Calculated properties

DFT-PBE gives Au1 Ga1 Te2 [P4/mmm, tetragonal] (P4/mmm order with 50% unlike pairs) a volume per atom of 24.9 A^3/atom.

PET-OMat-S (machine-learned potential) predicts that Al1 Co1 Cu1 Ti1 [P4mm, tetragonal] has a volume per atom of 13.1 A^3/atom.

GW (G₀W₀@PBEsol) gives F6 Na3 Y1 [Fm3̄m, cubic] a computed electronic band gap of 9.07 eV.

revPBE predicts that W4MoN5 [Cm] (at 12 GPa) has a DOS near EF (about ±0.2 eV) of 0.523 states/eV per atom.

DFT-PBE gives B3 AlSb (+3% biaxial strain in the (001) plane) a computed smallest valence-to-conduction band gap at the same k-point of 0.836 eV. Measurements on unstrained AlSb (zincblende, F-43m) find a smallest direct gap of 2.22 eV (298 K, electroreflectance).

LDA (VWN) predicts that CdZn3S4 [P-43m] has a computed smallest valence-to-conduction band gap at the same k-point of 1.594 eV. Measurements on Cd0.25Zn0.75S (alloy, P63mc) find a band gap of 3.2 eV (film, optical absorption).

DFT-PBEsol gives Ge4 Pd1 Pt3 [Pm, monoclinic] a formation enthalpy of -0.51 eV per atom.

MACE-MPA-0 (machine-learned potential) predicts that rock-salt EuO (-1% uniaxial strain along [111]) has a volume per atom of 16.3 A^3/atom. As measured, unstrained EuO (Fm-3m) has a volume of 17.01 Å³/atom (diffraction).

DFT-PBE predicts that Fe1 Ge2 Pt2 [Cmcm, orthorhombic] has a total magnetic moment per atom of 0.52 μB per atom.

SevenNet-l3i5 (machine-learned potential) gives Ag1 Cl2 Li1 [R3̄m, rhombohedral] (-0.8% uniaxial strain along [1-100]) a lowest ω_opt(Γ) (< 0 if imaginary) of 64.37 cm^-1.

DFT-PBE gives cubic BaZrO3 [Pm-3m] a conduction-band effective mass of 0.50 m_e.

SevenNet-l3i5 (machine-learned potential) gives ordered Sn₀.₇₅Si₀.₂₅O₂ [Cmmm, orthorhombic] a volume per atom of 11.4 A^3/atom.

DFT-PBE predicts that beta-WP₂ (-2.4% uniaxial strain along [100]) has a DOS near EF (about ±0.2 eV) of 0.164 states/eV per atom.

PBE+D3(BJ) gives Cu2 Mg1 Se2 [P4̄m2, tetragonal] a bulk modulus B of 74 GPa.

DFT-PBE gives Br6 Pb1 Rb2 Sn1 [P4/mmm, tetragonal] a volume per atom of 41.5 A^3/atom.

DFT-PBEsol predicts that Ba3 O9 Ti2 Zr1 [Pmm2, orthorhombic] has a conduction-band effective mass of 0.71 m_e.

rigid-ion Morse (force field) gives Mg1 O6 Zn5 [P31m, trigonal] (-1.5% biaxial strain in the (0001) plane) a total energy per atom referenced to zero strain of 3.111 meV/atom and a mean biaxial stress (tension positive) of -2.910 GPa.

DFT-PBE predicts that Fe1 V6 W6 [R3̄m, rhombohedral] has a volume per atom of 14.5 A^3/atom.

GFN1-xTB (tight binding) gives ordered InAs₀.₅P₀.₅ [P3m1, trigonal] (-1% biaxial strain in the (0001) plane) a volume per atom of 26.9 A^3/atom.

CHGNet 0.3.0 (machine-learned potential) predicts that Si2 Sn1 [P3m1, trigonal] has a G_VRH of 17.39 GPa, a modulus of elasticity (Hill average) of 47.86 GPa, an elastic modulus C11 of 93.38 GPa, an elastic modulus C12 of 46.65 GPa, an elastic modulus C13 of 48.58 GPa and an elastic modulus C33 of 108.4 GPa.

DFT-PBE gives RbBiO2 [R-3m] a lattice constant a of 3.661 Å, a lattice parameter c of 19.78 Å, a theoretical density of 7.083 g cm⁻³ and an average nearest-neighbor distance of 2.581 Å.

DFT-PBEsol predicts that Ni7Al2Ge2 [P-6m2] (-2.25% biaxial strain in the (0001) plane) has a lattice constant a of 3.847 Å, a lattice parameter c of 9.917 Å, a theoretical density of 7.970 g cm⁻³, an average nearest-neighbor distance of 2.334 Å, a minimum first-shell distance around Ni of 2.221 Å and a longest Ni–neighbour distance in the first coordination sphere of 2.623 Å.

DFT-PBE gives Mg1 O3 Si1 [C2/m, monoclinic] a hole effective mass (harmonic mean over directions) of 2.775 m_e, a G_VRH of 77.29 GPa, a modulus of elasticity (Hill average) of 189.7 GPa, a ν_VRH of 0.227 and a polycrystalline longitudinal sound velocity of 8.253 km/s. When Mg1 O3 Si1 (Pbca) is measured, the Poisson's ratio is 0.215 (295 K, Voigt-Reuss-Hill average of measured elastic constants). When Mg1 O3 Si1 (perovskite, Pnma) is measured, the shear modulus is 184.2 GPa (298 K, Voigt-Reuss-Hill average) and the longitudinal speed of sound is 10.94 km/s (298 K, isotropic average). When Mg1 O3 Si1 (phase not stated) is measured, the Young's modulus is 90 GPa (ceramic).

DFT-PBEsol gives monoclinic ZrO₂ [P2₁/c, monoclinic] (+0.8% biaxial strain in the (010) plane) a computed smallest valence-to-conduction band gap at the same k-point of 3.669 eV. Experimentally, unstrained ZrO2 (monoclinic, P21/c) has a smallest direct gap of 5.3 eV (electron energy loss spectroscopy).